[rMS-RPBEl] orthorhombic Br1 I5 Ti2 [Amm2, no. 38], +3% biaxial strain in the (001) plane, other dimensions held: theoretical VBM–CBM gap = 0.56 eV
[GGA-PBEsol] hexagonal Mo1 Ni3 [P63/mmc, no. 194]: cell volume per atom = 11.5 Å³/atom [expt.: Mo1 Ni3 (Pmmn): volume 11.90 Å³/atom (diffraction)]
[GGA-PBEsol] tetragonal Cd1 Se1 [P42/mnm, no. 136]: theoretical VBM–CBM gap = 0.66 eV [expt.: Cd1 Se1 (hexagonal, P63mc): band gap 1.74 eV]
[AM05] orthorhombic Pt2 Zr1 [Immm, no. 71]: density of states within about 0.2 eV of the Fermi energy = 0.585 states/eV per atom, average v_F = 3.806 10⁵ m/s
[LDA] tetragonal Mn1 Rb1 Se2 [I-4m2, no. 119]: cell volume per atom = 25.4 Å³/atom
[r²SCAN] monoclinic Ag1 O8 S2 Y1 [C2/m, no. 12], on the lattice of AgInS2O8: median optical excitation energy = 11.87 eV
[HSE06+D3] monoclinic Bi4 S1 Se1 Te4 [P2/m, no. 10], -0.75% uniaxial strain along [010]: distance from Bi to its farthest first-shell neighbor = 3.066 Å, mean transverse strain ε_trans = 0.269 %
[PBEsol+D3(BJ)] monoclinic Ga2 In1 S3 [C2/m, no. 12]: cell volume per atom = 21.6 Å³/atom